Computed values

HoPdGa (Pnma); r²SCAN; volume 19.2 Å³ per atom
WMo2O6 (P4_2/mnm); r2SCANh; formation energy -2.06 eV per atom
Cd5OS4 (Cmc2_1); r2SCAN+rVV10; volume 22.8 Å³ per atom
LaMoO3 (Pnma), temperature: 300; r2SCAN+U (remark: without scattering by spins); lattice thermal conductivity in its best direction at 300 K by the Boltzmann equation in r2SCAN+U 5.39 W/(m K); mean lattice thermal conductivity with one isotope of each element at 300 K by the Boltzmann equation in r2SCAN+U 5.29 W/(m K); lattice thermal conductivity along a at 300 K by the Boltzmann equation in r2SCAN+U 5.29 W/(m K); lattice thermal conductivity along b at 300 K by the Boltzmann equation in r2SCAN+U 5.02 W/(m K); lattice thermal conductivity along c at 300 K by the Boltzmann equation in r2SCAN+U 5.39 W/(m K)
Y2Pt2In (P4/mbm); Ziman's formula (on r2SCAN's electron-phonon coupling, with PBEsol's spin-orbit correction); rise of the phonon-limited resistivity with temperature at 300 K in r2SCAN, with any correction for spin-orbit coupling 0.344 % per K
SrIn2P2 (21-30) (P6_3/mmc); r²SCAN; surface energy 0.80 J/m²
Sc3PS2 (Immm); phonons alone in r2SCAN, at 300 K; mean free path of electrons at 300 K in r2SCAN 6.9 nm
Li3Pb (Fm-3m); r2SCAN, with independent particles; film's extinction coefficient k at 193 nm 1.74; film's refractive index n at 193 nm 0.61
Cu2BeSnS4 (110) (I-42m); r²SCAN (remark: may be polar); surface energy 0.55 J/m²
silver subfluoride (Ag2F) (P-3m1), (0001) face; r²SCAN; surface energy 0.76 J/m²
RbSr(CO3)F (P-6m2); optB86b-vdW; volume 16.6 Å³ per atom [measured: volume = 16.65 Å³/atom (293 K, diffraction)]
Cd2Si2AsP3 (C2); r2SCAN+rVV10; formation energy -0.25 eV per atom
BeSiSb2 (I-42d); TASK; theoretical band gap 1.00 eV
CrV2Te4 (Cm); r²SCAN; width of the hyperbolic range of photon energy 0.00 eV; chroma C* 3; lightness L* 65; redness a* -1; yellowness b* -3; least plasma energy over polarisations 1.06 eV
Na3BP2 (P2_1/c); strained cells' levels (r2SCAN, without spin-orbit coupling); holes' deformation potential 1.4 eV
Ti5Si3N (P63/mcm); r²SCAN; density 4.59 g/cm³; energy above competing phases -23 meV/atom; cohesive energy 5.79 eV/atom; states at Fermi level 0.43 per eV per atom
CuInSnS4 thiospinel (Imma); HSE06; theoretical least direct gap 1.53 eV [measured: CuInSnS4 (I-4): band gap = 1.4 eV (nanostructure, UV-vis absorption)]
2H-tungsten(IV) selenide; DD-RSH-CAM with spin-orbit coupling; theoretical band gap 1.41 eV [measured: band gap = 1.2 eV (2H, bulk, indirect)]
ZnIn2Te4 (I-4); an optimally tuned hybrid with spin-orbit coupling; theoretical band gap 1.65 eV [measured: band gap = 1.4 eV (roughly, a direct gap, at an unstated temperature, by optical absorption)]
Cs3Tl7Bi4 (C2/m); Meep, on r2SCAN+rVV10; wire-grid extinction ratio at 248 nm 14.7 dB; wire-grid transmittance at 248 nm 41 %
Ca2AgCoN2 (Pmmm); Boltzmann equation in r2SCAN (remark: without scattering by spins); ratio of the best direction's lattice thermal conductivity to the worst's at 300 K by the Boltzmann equation in r2SCAN 7.54; lattice thermal conductivity in its worst direction at 300 K by the Boltzmann equation in r2SCAN 1.96 W/(m K); mean lattice thermal conductivity at 300 K by the Boltzmann equation in r2SCAN 7.16 W/(m K)
ordered Mg0.8Hg0.2S (Cmc2_1); HSE06; theoretical band gap 3.33 eV
SrMn2F6 (P-31m); r2SCAN+U (remark: the magnetic order is undecided); largest atomic moment 4.27 μB; magnetisation 0.85 T; lead of parallel spins over the best other order 0.0 meV per magnetic atom
CePt2B2C (I4/mmm); r2SCAN+rVV10; shear modulus 96 GPa; Young's modulus 249 GPa
jeppeite (potassium hexatitanate), (100) face; r²SCAN; ionization potential 6.03 eV
scheelite-type calcium molybdenum oxide (I4_1/a); r²SCAN; lattice thermal conductivity along a at 300 K by the Boltzmann equation in r2SCAN 3.60 W/(m K); lattice thermal conductivity along b at 300 K by the Boltzmann equation in r2SCAN 3.60 W/(m K); lattice thermal conductivity along c at 300 K by the Boltzmann equation in r2SCAN 3.30 W/(m K); free path beyond which half of the heat is carried at 300 K by the Boltzmann equation in r2SCAN 12.5 nm; mean lattice thermal conductivity with one isotope of each element at 300 K by the Boltzmann equation in r2SCAN 3.53 W/(m K); share of the heat-carrying phonons' scattering that is by four-phonon collisions at 300 K by the Boltzmann equation in r2SCAN 5.6 % [measured: thermal conductivity = 3.95 W/(m K) (in the basal plane, 295 K, quoted from Flournoy and Brixner 1965), thermal conductivity = 3.82 W/(m K) (along c, 295 K, quoted from Flournoy and Brixner 1965)]
Mg3WO6 (R-3), temperature: 300; HSE06; lattice thermal conductivity in its best direction at 300 K by the Boltzmann equation in HSE06 3.16 W/(m K); mean lattice thermal conductivity with one isotope of each element at 300 K by the Boltzmann equation in HSE06 3.05 W/(m K); share of the heat-carrying phonons' scattering that is by four-phonon collisions at 300 K by the Boltzmann equation in HSE06 10.3 %; free path beyond which half of the heat is carried at 300 K by the Boltzmann equation in HSE06 20.3 nm; lattice thermal conductivity along a at 300 K by the Boltzmann equation in HSE06 3.16 W/(m K); lattice thermal conductivity along b at 300 K by the Boltzmann equation in HSE06 3.16 W/(m K)
GaGeO3 (P-31m); r2SCANh; theoretical band gap 3.91 eV
Mg3Se2S (Cc); r²SCAN; lattice thermal conductivity along a at 300 K by the Boltzmann equation in r2SCAN 13.73 W/(m K); lattice thermal conductivity along b at 300 K by the Boltzmann equation in r2SCAN 11.59 W/(m K); lattice thermal conductivity along c at 300 K by the Boltzmann equation in r2SCAN 13.63 W/(m K); free path beyond which half of the heat is carried at 300 K by the Boltzmann equation in r2SCAN 136.6 nm; mean lattice thermal conductivity with one isotope of each element at 300 K by the Boltzmann equation in r2SCAN 13.46 W/(m K); share of the heat-carrying phonons' scattering that is by four-phonon collisions at 300 K by the Boltzmann equation in r2SCAN 9.7 %
Mo3Mn3B4 (013) (Amm2); r²SCAN; surface energy 2.98 J/m²
CuGeAsSe (Pmn2_1); HSE06; volume 21.9 Å³ per atom
strontium orthovanadate (Sr3V2O8) (R-3m); HSE06; theoretical least direct gap 5.58 eV; density 4.46 g/cm³; energy above competing phases -69 meV/atom [measured: band gap = 3.75 eV (powder, UV-vis diffuse reflectance)]